Calculated properties

compound, symmetry, case, theory, remark, result, observed
Li2GaBS4, I-4, -, DFT (PBEsol), without LO-TO splitting, highest-frequency Γ mode without LO–TO splitting 642 cm^-1, -
monoclinic Cu2GeS3, Cc, +0.5% biaxial strain in the (010) plane, M06-SX, -, calculated E_g^dir 1.515 eV, "unstrained Cu2GeS3 (Cc): band gap = 1.65 eV (powder, 295 K, quantum-efficiency edge)"
Ca2Pd3In, "R-3m, no. 166", -, MS-B86bl, -, density of states N(E) averaged over approximately E_F ± 0.2 eV 0.437 states/eV per atom, -
InGa2AlP4, "I-4, no. 82", -, HSE06 hybrid DFT, without LO-TO splitting, highest-frequency Γ mode without LO–TO splitting 426 cm^-1, -
SrO4I2, Ccce, -, rVV10, -, calculated E_g^dir 0.640 eV, -
LiCuSe, "F-43m, no. 216", -, DFT (PBEsol), -, V/N 15.9 Å3/atom, -
InSbO3, "R3m, no. 160", -, vdW-DF-C09, -, harmonic mean of the directional hole effective masses 1.868 m_e, -
Sn3Ge2Si3, P3m1, at 1.5 GPa, HISS, -, V/N 25.0 Å3/atom, -
PNO2F6, "Cmmm, no. 65", P = 1.5 GPa, r²SCAN+D3(BJ), without LO-TO splitting, highest-frequency Γ mode without LO–TO splitting 2459 cm^-1, -
ScSnIO6, "P312, no. 149", (0001)-plane biaxial strain: -1.2%, r2SCAN meta-GGA, -, V/N 14.1 Å3/atom, -
CsAg2YCl6, "R-3, no. 148", -, HSE06 hybrid DFT, -, lowest zone-center optical phonon frequency (negative if imaginary) 28.24 cm^-1, -
Al5P4Sb, "I-4m2, no. 119", -, r2SCAN meta-GGA, -, formation energy per atom -0.61 eV per atom, -
TiTeH2, R-3m, -, TM, -, density of states N(E) averaged over approximately E_F ± 0.2 eV 0.188 states/eV per atom, -
ZrTiTe6, "Pm, no. 6", -, rVV10, -, calculated band gap E_g 0.00 eV, -
Y2Ge2O7 (yttrium pyrogermanate), "C2/m, no. 12", -, B3LYP+SOC, -, calculated band gap E_g 6.21 eV, -
Al2In, "Pmmn, no. 59", -, DFT-LDA, -, formation energy per atom 0.13 eV per atom, -
Ba3OSe2, "P-3m1, no. 164", -, OFR2, -, m_e* 0.45 m_e, -
Ir2ZnAl, "I4/mmm, no. 139", -, BLYP, -, density of states N(E) averaged over approximately E_F ± 0.4 eV 0.323 states/eV per atom, -
Y2GaAl, "Fm-3m, no. 225", -, DFT-LDA, -, density of states N(E) averaged over approximately E_F ± 0.2 eV 0.372 states/eV per atom; Fermi velocity averaged over the Fermi surface 4.439 10⁵ m/s, -
AgCd2InS4, "I-42m, no. 121", (001)-plane biaxial strain: -1.5%, DFT (PBEsol), without LO-TO splitting, highest-frequency Γ mode without LO–TO splitting 311 cm^-1, -
Ta2Pb, "Cmcm, no. 63", -, SG4, -, V/N 19.3 Å3/atom, -
Au3Cu5, "Cmmm, no. 65", P = 12 GPa, r2SCAN meta-GGA, -, a 7.302 Å; lattice parameter b 7.567 Å; c-axis length 3.757 Å; ρ 14.53 g/cm³; avg. NN distance r_NN 2.583 Å; shortest Au–X distance (X in the first shell) 2.554 Å, -
Li2RaGeSe4, I-42m, -, LDA+SOC, -, harmonic mean of the directional hole effective masses 0.824 m_e, -
Pt5Cu, P-62m, -, EAM (force field), -, V/N 14.4 Å3/atom, -